{"compound": "Ta2W2Ge3Si5", "space_group": "No. 6", "system": "Al replacing Si (site 4 of 5), 20% Al substitution", "method": "r2SCAN", "N(E) within ~0.4 eV of E_F [states/eV per atom]": 0.275}
{"compound": "2H-gallium(II) sulfide", "system": "isolated sheet, 4-layer slab", "method": "r2SCAN+D3(BJ)-ATM", "cleavage energy E_cl [J m⁻²]": 0.22}
{"compound": "BaSrZr2O6", "space_group": "No. 121", "method": "PBEsol", "remark": "without LO-TO splitting", "ω_max(Γ) [cm^-1]": 786}
{"compound": "Na2Li2TaNb3O12", "space_group": "No. 146", "method": "LDA", "remark": "doubtful: the cell and its end members may not have kept one structure", "formation energy referenced to the R3 phases of NaLiNb2O6 and NaLiTa2O6 [meV/atom]": 0.981}
{"compound": "bismuth antimonate", "space_group": "No. 65", "system": "neutral Bi-site vacancy, 24-site supercell", "method": "HSE06", "remark": "doubtful", "total spin magnetic moment of the cell [μB]": 0.000, "highest spin moment of any atom [μB]": 0.000}
{"compound": "CsRbW4O12", "space_group": "No. 216", "method": "PBEsol", "N(E) within ~0.4 eV of E_F [states/eV per atom]": 0.503}
{"compound": "zinc silicon nitride", "space_group": "No. 156", "method": "PBE", "ΔH_f [eV per atom]": -0.43}
{"compound": "delafossite PdCoO2", "space_group": "No. 166", "system": "N replacing O, 25% N substitution", "method": "PBE", "remark": "doubtful", "N(E) within ~0.4 eV of E_F [states/eV per atom]": 0.573, "spin polarization around the Fermi energy [%]": -20.99}
{"compound": "Al3GaTe2Se2", "space_group": "No. 5", "method": "AM05", "volume [Å³/atom]": 25.0}
{"compound": "chromium disulfide", "space_group": "No. 122", "system": "(110)-oriented surface, 9.0 Å thick film", "method": "LDA", "work function φ [eV]": 5.41}
{"compound": "Co4SiGe3", "space_group": "No. 146", "method": "SevenNet-l3i5+D3(BJ) (machine-learned potential)", "volume [Å³/atom]": 11.7}
{"compound": "alpha-zirconium monosilicide", "system": "(001)-oriented surface, 10.6 Å thick film", "method": "r2SCAN", "work function φ [eV]": 3.88}
{"compound": "Ta2VC3", "space_group": "P-3m1", "system": "(10-10) surface, 8.1 Å film", "method": "PBE", "specific surface energy [J m⁻²]": 3.19}
{"compound": "titanium aluminide", "space_group": "No. 129", "method": "r2SCAN", "ΔH_f [eV per atom]": -0.19, "measured": "TiAl (P4/mmm): formation enthalpy = -0.377 eV per atom"}
{"compound": "Ba3TiO5", "space_group": "No. 140", "method": "PBE+U", "volume [Å³/atom]": 18.3}
{"compound": "CaTa2O6", "space_group": "P42/mnm", "system": "(100) surface, 7.4 Å film", "method": "PBE", "valence band maximum below the vacuum level [eV]": 7.63}
{"compound": "TaNbN2", "space_group": "No. 187", "system": "(11-20)-oriented surface, 7.4 Å thick film", "method": "PBE", "work function φ [eV]": 4.01}
{"compound": "Ga5As2Sb3", "space_group": "R3m", "system": "(11-20) surface, 4.3 Å film", "method": "PBEsol", "remark": "doubtful: it includes the strain energy of another functional's geometry", "specific surface energy [J m⁻²]": 0.48}
{"compound": "α-titanium", "space_group": "No. 194", "system": "(11-20)-oriented surface, 4.4 Å thick film", "method": "PBE", "theoretical E_gap [eV]": 0.00, "measured": "bulk Ti (P63/mmc): band gap = 0 eV (a metal, no gap)"}
{"compound": "CdZnSeS", "space_group": "No. 24", "method": "GLLB-SC", "theoretical E_gap [eV]": 2.25, "measured": "Cd0.5Zn0.5S0.5Se0.5 (wurtzite, P63mc): band gap = 2.45 eV (film, 300 K, optical transmission)"}
{"compound": "WMo", "space_group": "No. 65", "system": "(010)-oriented surface, 9.0 Å thick film", "method": "PBE", "N(E) within ~0.2 eV of E_F [states/eV per atom]": 0.854}
{"compound": "Cd3ZnS4", "space_group": "No. 156", "system": "P replacing S (site 1 of 4), ε_biaxial = -2.4%, strain plane (0001) in the ordered-cell basis, P doping level 25%", "method": "r2SCAN", "theoretical widest band gap in the vicinity of the Fermi level [eV]": 0.495, "theoretical ε(lowest unoccupied) − ε(highest occupied) [eV]": 0.000}
{"compound": "B20 PtAl", "system": "(001)-oriented surface, 4.9 Å thick film", "method": "r2SCAN", "theoretical E_gap [eV]": 0.00, "measured": "bulk PtAl (P213): band gap = 0 eV (a metal, no gap)"}
{"compound": "tantalum diselenide", "space_group": "No. 194", "system": "isolated sheet, 1 layer thick", "method": "optB88-vdW", "cleavage energy E_cl [J m⁻²]": 0.41}